DFT results

Compound; Space group; System; Theory; Remark; Result; expt.
face-centered cubic Ag; -; -; GFN1-xTB (tight binding); -; bulk modulus B 113 GPa; bulk modulus = 100.7 GPa (298 K, isothermal)
CsCl-type SiRu; Pm-3m; -; PET-OMat-S (machine-learned potential); -; volume per atom 12.7 Å³ per atom; -
CeTi₂Sn₂Sb; P4mm; -; r2SCAN; -; total magnetic moment per atom 0.55 Bohr magnetons per atom; -
Si₂GeO₆; C222; ε_biax = -2.4% in the (001) plane, all other strains zero; PET-OMAD-S (machine-learned potential); -; "energy relative to the unstrained structure 12.64 meV atom⁻¹; average in-plane normal stress (+ tensile, − compressive) -5.922 GPa"; -
Ga3AlP4; Cm; -; r2SCAN; -; volume per atom 20.3 Å³ per atom; -
PbZn₅S₃Se₃; Cm; -; LDA; doubtful: it includes the strain energy of another functional's geometry; heat of formation -0.63 eV atom⁻¹; -
BaCaVO₄; I4mm; -1.5% (100) biaxial strain; PBEsol; -; volume per atom 12.9 Å³ per atom; -
Pb4SSe3; Imma; -; PBE; doubtful: it includes the strain energy of another functional's geometry; E − E(P4/mmm ordering) -0.767 meV atom⁻¹; -
Au₂BiAsO₈; C2; +3% [100] uniaxial strain, lateral dimensions fixed; PBE; -; me* 1.56 m₀; -
EuPbTe₂; R-3m; uniaxial strain ∥ [0001]: +1.6%; PBE; -; volume per atom 35.8 Å³ per atom; -
WZr₂SnS₈; C2/m; -; PET-OMAD-S (machine-learned potential); without LO-TO splitting; maximum zone-center phonon frequency (no LO-TO splitting) 348 1/cm; -
NiZnSn₂; P-3m1; -; PBEsol; -; "lattice constant a 4.164 Å; unit-cell parameter c 4.974 Å; theoretical density 8.037 g/cm³; average distance from each atom to its closest neighbor 2.553 Å"; -
BaMnF₄; Cmc2₁; ferromagnetic configuration; LDA+U; -; total magnetic moment per atom 0.83 Bohr magnetons per atom; -
Li₃LaPBi; P3m1; -; PBE; -; lowest ω_opt(Γ) (< 0 if imaginary) 75.57 1/cm; -
Pd2ScHg; Fm-3m; on the lattice of Pd2AuHg; LDA; -; "near-Fermi-level density of states (DOS, window half-width ≈ 0.2 eV) 0.595 states/eV per atom; c11 162.1 GPa; c12 191.1 GPa; c44 78.09 GPa"; -
purple plague (AuAl₂); Fm-3m; -; PBEsol+D3(BJ); -; bulk modulus B 125 GPa; -
CdZnW₂O₈; P2; -1% (001) biaxial strain; MACE-MPA-0 (machine-learned potential); -; "energy relative to the unstrained structure 1.334 meV atom⁻¹; average in-plane normal stress (+ tensile, − compressive) -1.765 GPa"; -
ScBiFe2O6; R3; -; MACE-MPA-0 (machine-learned potential); -; lowest ω_opt(Γ) (< 0 if imaginary) 111.0 1/cm; -
MnCo6Pt; P4/mmm; +1.5% biaxial strain in the (100) plane, other dimensions held; PBE+rVV10L; -; maximum local spin moment 2.507 μB; -
ZrTaN2; P-6m2; -0.75% uniaxial strain along [11-20]; PBE; -; volume per atom 11.3 Å³ per atom; -
GaIn₃PSb₂As; Pm; -; LDA; -; volume per atom 28.3 Å³ per atom; -
Na₄SiGeO₆; Cm; at 3 GPa; PBE; -; calculated energy band gap 3.46 eV; -
Sc₅InAlN₇; Cm; -; revTPSS; -; directionally averaged hole effective mass (harmonic mean) 0.559 m₀; -
Au₃Ga₃Se₅Te; Cm; -; PBE+D3(BJ); -; near-Fermi-level density of states (DOS, window half-width ≈ 0.4 eV) 0.314 states/eV per atom; -
cubic CsPbBr₃; -; uniaxial strain ∥ [111]: -0.8%; r2SCAN; -; "lattice constant a 5.940 Å; theoretical density 4.593 g/cm³; average distance from each atom to its closest neighbor 3.213 Å; smallest first-neighbour distance of lead 2.970 Å; longest Pb bond length in the first coordination shell 2.970 Å; mean strain normal to the load axis 0.319 %"; "unstrained CsPbBr3 (cubic perovskite, Pm-3m): a = 5.874 Å; unstrained CsPbBr3 (orthorhombic, Pnma): density = 4.87 g/cm³ (300 K)"
Mo₂S₃Te; P-3m1; P3m1 ordered phase, 5% dissimilar pairs; MACE-MPA-0+D3(BJ) (machine-learned potential); -; volume per atom 19.0 Å³ per atom; -
SnGeSi₂O₈; P1; uniaxial strain ∥ [001]: +0.75%; PBE; -; volume per atom 18.5 Å³ per atom; -
Ba₂FeNbO₆; P4/mmm; -2% (110) biaxial strain; AM05; not the ground state; volume per atom 12.8 Å³ per atom; -
InGaAl4N6; Cm; -; PBEsol; -; calculated smallest direct gap 2.417 eV; -
Li₂S; P6₃/mmc; -; PBEsol+U; -; volume per atom 13.7 Å³ per atom; Li2S (Fm-3m): volume = 15.62 Å³/atom (diffraction)
Nb₂AlC MAX phase; P6₃/mmc; at 3 GPa; PBE; -; volume per atom 14.4 Å³ per atom; -
SnGe₃; Cm; sheared by +3% between the [001] and [100] axes; PBEsol; -; "near-Fermi-level density of states (DOS, window half-width ≈ 0.4 eV) 0.109 states/eV per atom; energy relative to the unstrained structure 2.200 meV atom⁻¹; σ_shear 0.909 GPa"; -